| Compound | Space group | System | Method | Remark | Result | observed |
|---|---|---|---|---|---|---|
| La$_3$Pt$_2$ | No. 148 | Sr substitutional on La (Sr$_{\mathrm{La}}$) (10-fold site), 1 in 18 | DFT-HSE06 | - | electronic DOS in a window of about ±0.4 eV centered on the Fermi energy 0.759 states/eV per atom | - |
| MnPt4Ni5 | P4/m | (110) surface, 8.4 Å film | EV93 | - | electronic DOS in a window of about ±0.2 eV centered on the Fermi energy 1.233 states/eV per atom; highest spin moment of any atom 3.594 μ_B | - |
| La$_5$P$_4$S | No. 12 | Se substitutional on P (Se$_{\mathrm{P}}$) (site 1 of 2), 1 in 12 | DFT-r2SCAN | - | a-axis length 7.390 Å; unit-cell parameter b 21.36 Å; c 4.269 Å; average distance from the impurity site to the 6 nearest atoms 3.098 Å; change in average atomic volume 0.140 % | - |
| Ti$_5$Rh$_3$ | No. 193 | Mo substitutional on Ti (Mo$_{\mathrm{Ti}}$) (8-fold site), 1 in 20 | PET-OMat-S (machine-learned potential) | - | ΔE$_{sub}$ 0.7 eV | - |
| Y$_2$CBr$_2$ | No. 166 | - | r2SCAN+D3(BJ) | doubtful | hole effective mass (harmonic mean over directions) 0.978 m_0 | - |
| Ba$_2$MoO$_4$ | No. 139 | - | PET-MAD-S 1.6 (machine-learned potential) | - | mean atomic volume 15 Å3/atom | - |
| Ni$_3$P | No. 63 | - | DFT-PBEsol | - | mean atomic volume 11 Å3/atom | Ni3P (I-4): volume 10.98 Å³/atom (diffraction) |
| K$_2$NaLiPbO$_4$ | No. 8 | - | DFT-r2SCAN | - | m$_e$* 0.45 m_0 | - |
| RbUAuTe$_3$ | No. 63 | - | DFT-HSE06 | - | highest spin moment of any atom 2.053 μ_B | - |
| MnHgC4N4Se4 | I-4 | Si substituting for C, 1 in 8 | N12 | - | M$_{tot}$ per cell 9.999 μ_B; highest spin moment of any atom 4.211 μ_B | - |
| LaAg$_8$Cu$_4$ | No. 12 | - | DFT-HSE06 | - | electronic DOS in a window of about ±0.4 eV centered on the Fermi energy 0.298 states/eV per atom | - |
| NaAgTa$_2$N$_4$ | No. 82 | - | DFT-PBEsol | - | mean atomic volume 15 Å3/atom | - |
| LaCr2Si2C | P4/mmm | - | PBEsol+DMFT | - | max. long-lived d moment (PM state) 0.627 μ_B; maximum instantaneous local moment of a d shell 1.991 μ_B | - |
| BaLa$_2$Se$_3$ | No. 164 | S substitutional on Se (S$_{\mathrm{Se}}$) (next to 3 Ba and 3 La), 1 in 12 | DFT-r2SCAN | - | a-axis length 4.394 Å; c 10.94 Å; average distance from the impurity site to the 6 nearest atoms 3.112 Å; change in average atomic volume -0.857 % | - |
| MgAg$_2$SnS$_4$ | No. 111 | Zn substitutional on Ag (Zn$_{\mathrm{Ag}}$), 1 in 8 | DFT-PBEsol | - | ΔE$_{sub}$ -0.7 eV | - |
| Ti$_5$Co$_4$Al | No. 123 | - | DFT-r2SCAN | doubtful: it relaxed to a cell whose proportions differ from the given one's by over 8% | enthalpy of formation -0.4 eV atom⁻¹ | - |
| Fe$_3$Al$_2$ | No. 43 | (100) slab, 8.6 Å film | DFT-r2SCAN | doubtful: the cells may differ in a second way, such as a distortion that only some of them made, so their differences needn't come from the stated change | electronic DOS in a window of about ±0.2 eV centered on the Fermi energy 0.546 states/eV per atom; spin polarization near the Fermi level -41.07 %; highest spin moment of any atom 2.710 μ_B | - |
| α-Gd$_2$S$_3$ | - | (001) slab, 7.5 Å film | TM | - | net spin moment 2.8 μ_B/atom | - |
| Ge7Si | P21/m | - | DFT-HSE06 | - | calculated largest gap near E$_F$ 0.482 eV; calculated E$_{LUMO}$ − E$_{HOMO}$ 0.482 eV | - |
| Ti3NbCo4 | P4/mmm | - | PET-OMat-S (machine-learned potential) | - | mean atomic volume 13 Å3/atom | - |
| ScTiCo$_2$ | No. 123 | (110) slab, 6.3 Å film | DFT-r2SCAN | doubtful | WF 4.1 eV | - |
| Mo$_3$Ga$_2$B$_2$ | No. 71 | - | DFT (LDA) | doubtful: it includes the strain energy of another functional's geometry | enthalpy of formation 0.1 eV atom⁻¹ | - |
| Sc$_3$Rh | No. 62 | (010) slab, 12.6 Å film | r2SCAN+SOC | - | WF 3.0 eV | - |
| HfZr2Pt3Al3 | Amm2 | - | LDA (VWN) | doubtful: the cells may differ in a second way, such as a distortion that only some of them made, so their differences needn't come from the stated change | electronic DOS in a window of about ±0.4 eV centered on the Fermi energy 0.622 states/eV per atom | - |
| AgIn$_3$ | No. 187 | (11$\bar{2}$0) slab, 8.1 Å film | DFT-r2SCAN | - | electronic DOS in a window of about ±0.2 eV centered on the Fermi energy 0.434 states/eV per atom | - |
| HfTi$_5$C$_3$ | No. 12 | neutral missing C atom (v$_{\mathrm{C}}$) (site 2 of 4), 36-atom cell, from the pure elements | mBEEF | doubtful: it includes the strain energy of another functional's geometry | defect formation enthalpy ΔH$_f$ 2.6 eV | - |
| BaPt$_2$Al$_2$ | No. 67 | Hg substitutional on Al (Hg$_{\mathrm{Al}}$) (4-fold site), 1 in 12 | DFT-PBEsol | - | electronic DOS in a window of about ±0.4 eV centered on the Fermi energy 0.534 states/eV per atom | - |
| mitrofanovite Pt$_3$Te$_4$ | - | Ir substitutional on Pt (Ir$_{\mathrm{Pt}}$) (next to 3 Pt and 3 Te), 8.33% Ir | DFT-PBEsol | - | electronic DOS in a window of about ±0.4 eV centered on the Fermi energy 0.353 states/eV per atom | - |
| CaZn$_4$Ge$_3$ | No. 123 | neutral interstitial O (O$_{\mathrm{i}}$), 32-atom cell | DFT-r2SCAN | - | maximum host-atom displacement 0.169 Å | - |
| YbZnSn | - | (11$\bar{2}$0) thin film, about 9 Å thick, with Pb for the outermost Sn | HSEsol | - | WF 3.8 eV | - |
| RbO4Br | Pnma | neutral H interstitial, 48-atom cell | MS0 | - | M$_{tot}$ per cell 1 μ_B; highest spin moment of any atom 0.563 μ_B | - |
| beta-Ba$_2$TiO$_4$ | - | Rh substitutional on Ti (Rh$_{\mathrm{Ti}}$), 1 in 4 | DFT-PBEsol | - | a-axis length 6.064 Å; unit-cell parameter b 7.645 Å; c 11.72 Å; average distance from the impurity site to the 4 nearest atoms 1.895 Å; change in average atomic volume -0.349 % | - |